{"compound": "NiNb2O6", "space_group": "Pbcn", "method": "vdW-DF-cx", "spin moment of Ni [μB]": 1.50}
{"compound": "perovskite KNiF3", "space_group": "Pm-3m", "method": "RPBE", "spin moment of Ni [μB]": 1.60, "measured": "ordered moment 2.2 μB (perovskite, for Ni)"}
{"compound": "Li3NiCoMnO6", "space_group": "C2", "method": "vdW-DF-cx", "spin moment of Ni [μB]": 1.41, "spin moment of Mn [μB]": 2.41}
{"compound": "Ni₃S₂", "space_group": "R32", "method": "r2SCAN+D3", "spin moment of Ni [μB]": 0.00}
{"compound": "double perovskite WNiBa₂O₆", "method": "BLYP", "spin moment of Ni [μB]": 1.56, "measured": "ordered moment 2.3 μB (perovskite, for Ni, neutron diffraction)"}
{"compound": "Heusler GaVNi₂", "method": "revPBE", "spin moment of Ni [μB]": 0.00, "spin moment of V [μB]": 0.00}
{"compound": "kagome-staircase V₂Ni₃O₈", "method": "r2SCANh", "spin moment of Ni [μB]": 1.68, "measured": "ordered moment 2.4 μB (single crystal, for Ni, 0.1 K, single-crystal neutron diffraction)"}
{"compound": "monoclinic Ni₃Ta", "method": "OFR2", "spin moment of Ni [μB]": 0.00}
{"compound": "Nd3Ni13B2", "space_group": "P6/mmm", "method": "rVV10", "remark": "4f moments left out", "spin moment of Ni [μB]": 0.27}
{"compound": "spinel Ni₃S₄", "method": "rev-vdW-DF2", "spin moment of Ni [μB]": 0.00}
{"compound": "Ni2MnIn", "space_group": "Fm-3m", "method": "AM05", "spin moment of Ni [μB]": 0.35, "spin moment of Mn [μB]": 3.41, "measured": "ordered moment 0.2 μB (for Ni, 50 K, neutron powder diffraction), ordered moment 3.7 μB (for Mn, 15 K, XMCD)"}
{"compound": "CdCl2-type NiCl₂", "space_group": "R-3m", "method": "rVV10", "spin moment of Ni [μB]": 1.48, "measured": "ordered moment 2.11 μB (for Ni)"}
{"compound": "dwornikite (NiSO₄·H₂O)", "method": "r2SCAN+D4", "spin moment of Ni [μB]": 1.69}
{"compound": "γ′-Ni3Al", "space_group": "Pm-3m", "method": "r2SCAN+rVV10", "spin moment of Ni [μB]": 0.36, "measured": "ordered moment 0.075 μB (cubic Cu3Au type (L1_2), for Ni, magnetisation)"}
{"compound": "Ni2TiIn", "space_group": "Fm-3m", "method": "optB86b-vdW", "spin moment of Ni [μB]": 0.00, "spin moment of Ti [μB]": 0.00}
{"compound": "gamma-Ni₃₁Si₁₂", "method": "vdW-DF-cx", "spin moment of Ni [μB]": 0.00}
{"compound": "L21 GaTiNi₂", "method": "PBE0", "spin moment of Ni [μB]": 0.22, "spin moment of Ti [μB]": 0.19}
{"compound": "tetragonal Ni₃P", "method": "PBE+U", "spin moment of Ni [μB]": 0.96}
{"compound": "Mo₃Ni₂O₈", "space_group": "P6₃mc", "method": "revTPSS", "spin moment of Ni [μB]": 1.57, "measured": "ordered moment 1.47 μB (hexagonal, polar honeycomb M2Mo3O8 type, single crystal, for Ni, 2 K, single-crystal neutron diffraction)"}
{"compound": "CdCl2-type NiI₂", "method": "BEEF-vdW", "spin moment of Ni [μB]": 1.28, "measured": "ordered moment 1.6 μB (for Ni, 4.2 K, neutron diffraction)"}
{"compound": "Heusler Ni2HfAl", "space_group": "Fm-3m", "method": "GGA-PBE", "spin moment of Ni [μB]": 0.00}
{"compound": "1T-NiTe₂", "space_group": "P-3m1", "method": "optB88-vdW", "spin moment of Ni [μB]": 0.00}
{"compound": "ilmenite NiTiO3", "space_group": "R-3", "method": "PBE0", "spin moment of Ni [μB]": 1.71, "measured": "ordered moment 2.25 μB (ilmenite, for Ni)"}
{"compound": "O'3-NiNaO₂", "method": "r²SCAN", "spin moment of Ni [μB]": 0.84, "measured": "ordered moment 1 μB (monoclinic Jahn-Teller distorted layered structure, powder, for Ni, neutron diffraction)"}
{"compound": "infinite-layer NiLaO₂", "method": "vdW-DF2", "spin moment of Ni [μB]": 0.75}
{"compound": "pyrite-type NiS₂", "space_group": "Pa-3", "method": "MS2", "spin moment of Ni [μB]": 1.36, "measured": "ordered moment 1.17 μB (for Ni)"}
{"compound": "Heusler Ni2MnSn", "space_group": "Fm-3m", "method": "BEEF-vdW", "spin moment of Ni [μB]": 0.23, "spin moment of Mn [μB]": 3.67}
{"compound": "CaCu5-type Ni₅La", "method": "HSEsol", "spin moment of Ni [μB]": 0.69}
{"compound": "Ni₁₂Yb₂P₇", "space_group": "P-6", "method": "PBE+U", "spin moment of Ni [μB]": 0.88}
{"compound": "La4Ni3O10", "space_group": "Cmce", "method": "HSE06+D3", "spin moment of Ni [μB]": 1.45}
{"compound": "NiCO3", "space_group": "R-3c", "method": "optB88-vdW", "spin moment of Ni [μB]": 1.54, "measured": "ordered moment 1.9 μB (for Ni, at 4.5 K, by neutron diffraction, on a powder)"}
{"compound": "inverse spinel Fe₂NiO₄", "space_group": "Imma", "method": "B3LYP", "spin moment of Ni [μB]": 1.63, "spin moment of Fe [μB]": 3.94, "measured": "Fe2NiO4 (Fd-3m): ordered moment 2.22 μB (for Ni, octahedral site, neutron diffraction); Fe2NiO4 (inverse spinel, Fd-3m): ordered moment 4.86 μB (for Fe, tetrahedral A site, neutron diffraction)"}